Calculated properties

| formula | symmetry | system | method | remark | result | experimental value |
|---|---|---|---|---|---|---|
| Hf2P | P-62m, no. 189 | - | DFT (PBE) | - | electronic density of states near the Fermi level (within about 0.2 eV) 0.652 states/eV per atom | - |
| high quartz (silica) | - | (10-10) biaxial strain, ε = -2.4% | DFT (PBEsol) | - | volume 13.7 Å³ per atom | unstrained SiO2 (P6222): volume = 13.23 Å³/atom (diffraction) |
| ordered Sn0.5Ge0.5Se | Pmc21, no. 26 | (001) biaxial strain, ε = +0.75% | r²SCAN+rVV10 | - | me* 0.27 m0 | - |
| Na2CoHfO4 | C2/m | - | DFT (PBE) | - | me* 4.32 m0 | - |
| MoO9W2 | Cmmm, no. 65 | (001) biaxial strain, ε = +2% | DFT (PBEsol) | doubtful: the gap is so narrow that the bands may be inverted | orientationally averaged effective hole mass (harmonic average) 1.888 m0 | - |
| CoCu2Ga | Fm-3m, no. 225 | - | DFT (PBEsol) | - | E_form 0.02 eV per atom | - |
| Nb2Ru4CuAl3 | Amm2 | +1.6% biaxial strain in the (010) plane | PET-MAD-S 1.6 (machine-learned potential) | - | volume 14.6 Å³ per atom | - |
| 4H-silicon carbide | - | (0001) biaxial strain, ε = +0.75% | HSE06@PBE | - | computed E_gap 3.20 eV | unstrained SiC (4H, P63mc): band gap = 3.2 eV (298 K) |
| LaPd2Sb2 | P4/nmm, no. 129 | (100) biaxial strain, ε = -0.5% | optB88-vdW | - | computed E_gap 0.00 eV | unstrained LaPd2Sb2 (CaBe2Ge2 type, P4/nmm): band gap = 0 eV (a metal, no gap) |
| BrNPt2 | P-4m2, no. 115 | - | MACE-MPA-0 (machine-learned potential) | doubtful: it relaxed to a cell whose proportions differ from the given one's by over 8% | G_VRH 15.13 GPa; VRH Young's modulus 42.65 GPa; C11 104.9 GPa; C12 35.70 GPa; C13 89.92 GPa; C33 185.8 GPa | - |
| nickel oxide (NiO) | R-3m, no. 166 | under uniaxial strain of +3% in the [11-20] direction, other dimensions fixed | DFT-LDA | - | net magnetic moment μ 0.00 μ_B/atom | - |
| rhombohedral molybdenum disulfide | - | (0001) biaxial strain, ε = +1% | non-SCC DFTB+LJ (tight binding) | - | me* 0.85 m0 | MoS2 (P63/mmc): electron mass = 0.85 m_e (approximate, electron-doped surface layer, density of order 1e13 cm-2, ARPES) |
| O6Si2Sn | C222, no. 21 | - | MACE-MPA-0 (machine-learned potential) | - | volume 16.5 Å³ per atom | - |
| Heusler MnNi2Sn | Fm-3m | +2% uniaxial strain along [110] | DFT (PBEsol) | - | volume 13.3 Å³ per atom | unstrained MnNi2Sn (Fm-3m): volume = 13.85 Å³/atom (diffraction) |
| ordered Ga1.5Al1.5PN2 | Cm, no. 8 | - | PET-OMat-S (machine-learned potential) | - | Debye temperature ΘD from the average sound velocity 617.4 K | - |
| Fe3Ir | Cmmm, no. 65 | at p = 4 GPa | LAK | - | computed E_gap 0.00 eV | - |
| ordered NaTa0.5Nb0.5O3 | R-3, no. 148 | - | r2SCAN meta-GGA | - | theoretical density 5.839 g/cm³; average nearest-neighbor distance ⟨dNN⟩ 2.061 Å; lattice constant a 5.492 Å; cell parameter along the c axis 13.58 Å; Na-site bond length averaged over the 3 nearest neighbours 2.386 Å | - |
| CuMn6Pt5 | Pmmm, no. 47 | - | SCAN | doubtful: it includes the strain energy of another functional's geometry | E_form -0.61 eV per atom | - |
| TaNb4P5 | P-6m2 | - | DFT (PBE) | - | volume 16.0 Å³ per atom | - |
| ordered W0.5Mo0.5N | P63/mmc, no. 194 | - | DFT (PBEsol) | - | E_form -0.49 eV per atom | - |
| Na2HCl | R-3m | +1% biaxial strain in the (10-10) plane, other dimensions held | DFT (PBE) | - | lowest zone-center optical phonon frequency (negative if imaginary) 115.7 cm⁻¹; direction-averaged optical dielectric constant 2.753; static refractive index n(0) averaged over directions 1.659 | - |
| PtSe2Te2Ti | Pm, no. 6 | - | r²SCAN+D3(BJ) | - | computed E_gap 0.00 eV | - |
| brookite titanium dioxide | Pbca, no. 61 | (010) biaxial strain, ε = +0.8% | PBE0 | - | computed min. direct gap 4.564 eV | unstrained TiO2 (brookite, Pbca): band gap = 3.2 eV (direct) |
| CdHgO7V2 | C2, no. 5 | - | r²SCANh | - | computed E_gap 3.13 eV | - |
| CsCl-type CoFe | - | - | MACE-MPA-0 (machine-learned potential) | - | volume 11.7 Å³ per atom | volume = 11.66 Å³/atom (diffraction) |
| CoNi3Si4 | R3 | - | AM05 | - | DOS at the Fermi level 0.237 states/eV per atom | - |
| corundum V2O3 | R-3c | at 2 GPa | DFT (PBEsol) | doubtful | electronic density of states near the Fermi level (within about 0.2 eV) 0.308 states/eV per atom; spin polarization around the Fermi energy 16.17 % | - |
| ordered K3OBr0.5I0.5 | P4/mmm, no. 123 | - | SevenNet-0 (machine-learned potential) | - | G_VRH 12.93 GPa; VRH Young's modulus 31.84 GPa; C11 40.27 GPa; C12 9.67 GPa; C13 9.41 GPa; C33 40.46 GPa | - |
| CrNaSe2 | R-3m, no. 166 | - | DFT (PBE) | - | max. atomic spin moment ms 2.829 μ_B | ordered moment = 2.3 μB (for Cr, neutron diffraction) |
| HfS3SeSn | P3m1, no. 156 | [1-100] axis strained uniaxially by +2.4% | DFT (PBE) | - | me* 0.47 m0 | - |
| zinc-blende BP | F-43m | -3% biaxial strain in the (111) plane | DFT (PBE) | - | E_strained − E_unstrained 31.14 meV atom⁻¹; half-trace of the in-plane stress tensor (compression negative) -15.03 GPa | - |
| InGaZnO4 | R3m | +1% uniaxial strain along [11-20], other dimensions held | DFT (PBE) | doubtful | orientationally averaged effective hole mass (harmonic average) 0.967 m0 | - |